Calculated properties

Cs2Ca2H2Cl3F (Fmmm) by PET-MAD-S 1.6 (machine-learned potential) => volume per atom 26 A^3/atom
Mn5FeC2 (Pmn21) by PBEsol => volume per atom 9 A^3/atom
Pd2P (Cmc21) by MACE-MPA-0 (machine-learned potential) (remark: doubtful: it relaxed to a cell whose proportions differ from the given one's by over 8%) => volume per atom 15 A^3/atom
NiCu3Al (R3m) by SevenNet-l3i5 (machine-learned potential) => volume per atom 12 A^3/atom
intermetallic Co₃NiIn₁₂ (Amm2, orthorhombic) by r2SCAN => volume per atom 21 A^3/atom
hafnium zirconium tantalum silicide Hf₂ZrTaSi₂ (Fmm2, orthorhombic) by r2SCAN => volume per atom 18 A^3/atom
intermetallic ZrPt₅Zn₄ (P4/mmm, tetragonal) by r2SCAN => volume per atom 15 A^3/atom
RuNi₃GeSi₃ (R3, rhombohedral) by PBEsol => volume per atom 12 A^3/atom
intermetallic Mo₂Co₃RhCu₂ (C222, orthorhombic) by r2SCAN => volume per atom 12 A^3/atom
intermetallic Ni₂AgIn (P3̄m1, trigonal) by PET-OMat-S (machine-learned potential) => volume per atom 17 A^3/atom
SrTeF₆ (C2/m, monoclinic) by r2SCAN+D3(BJ)+SOC => volume per atom 21 A^3/atom
arsenic (As) (P3̄m1, trigonal) by r2SCAN+D3(BJ) => volume per atom 25 A^3/atom [lab value: As (R-3m): volume 21.33 Å³/atom (78 K, diffraction)]
barium europium titanium oxide BaEu₃Ti₄O₁₀ (I4/mmm, tetragonal) by PBEsol => volume per atom 13 A^3/atom
intermetallic Pt₆Cu₂Zn (Fmmm, orthorhombic) by HSE06 => volume per atom 14 A^3/atom
titanium molybdenum vanadium oxide TiMoVO₆ (P4₂nm, tetragonal) by PBEsol => volume per atom 10 A^3/atom
intermetallic FePt₄ (I4/m, tetragonal) by EAM (force field) => volume per atom 14 A^3/atom